DFT results

r2SCAN predicts that Ga2BN2P (space group Imm2, #44) has a ΔEf of -0.51 eV atom⁻¹.
PBEsol gives the cadmium mercury oxide CdHgO2 (space group P63/mmc, #194) a lowest zone-center optical phonon frequency (negative if imaginary) of 13.82 cm-1.
HSE06 gives ε-Ti2N an atomic volume of 12.1 Å^3/atom. In experiments on it, the volume is 12.37 Å³/atom (diffraction).
LDA predicts that Cu3Sn intermetallic (space group I4/mmm, #139) (remark: without LO-TO splitting) has a highest-frequency Γ mode without LO–TO splitting of 230 cm-1.
TASK gives InAl4Sb4As (space group R3m, #160) a direction-averaged hole mass mh (harmonic mean) of 0.235 m_0.
r2SCAN+rVV10 predicts that MoTlOCl4 (space group C2, #5) (biaxial ε∥ = -1.5%, (100) plane) (remark: without LO-TO splitting) has a highest-frequency Γ mode without LO–TO splitting of 866 cm-1.
EAM (force field) predicts that Zr8Pt2CuNi intermetallic (space group I4/mmm, #139) has a GH of 33.82 GPa, an aggregate Young's modulus Y (VRH) of 92.61 GPa, a maximum zone-centre phonon frequency ω_max of the modelled cell of 221.9 cm-1, a ΔH_mix relative to Zr4PtCu (P4/mmm) and Zr4PtNi (P4/mmm) of 0.887 meV/atom, a Poisson's ratio (Voigt–Reuss–Hill average) of 0.369 and a vL (polycrystal) of 4.315 km s⁻¹.
evGW0@r2SCAN predicts that the aluminum scandium oxide Al3ScO6 (space group R-3, #148) has a calculated minimum vertical band gap of 7.124 eV.
r2SCAN gives the gallium aluminum phosphide GaAl6P7 (space group R3m, #160) (remark: without LO-TO splitting) a highest-frequency Γ mode without LO–TO splitting of 490 cm-1.
MACE-MPA-0 (machine-learned potential) predicts that Na2BiSbSe4 (space group P2/m) has an atomic volume of 27.2 Å^3/atom.
HLE16 gives the cesium barium chloride Cs2BaCl4 (space group I4/mmm, #139) a direction-averaged optical dielectric constant of 1.996, a directionally averaged long-wavelength refractive index of 1.413 and a refractive index difference ne − no of 0.025.
PBEsol predicts that the lanthanum zinc silicide LaZn3Si (space group I4mm, #107) (using the LaZn3Al cell parameters) has an electronic density of states near the Fermi level (within about 0.2 eV) of 0.346 states/eV per atom, an unscreened plasma energy averaged over polarisation directions of 4.493 eV, a free-carrier plasma energy in the ab plane of 4.546 eV, a Drude plasma frequency for light polarized along c of 4.385 eV, a directionally averaged resistivity–mean free path product of 16.88 10⁻¹⁶ Ω m² and a bulk resistivity × MFP, basal plane of 16.64 10⁻¹⁶ Ω m².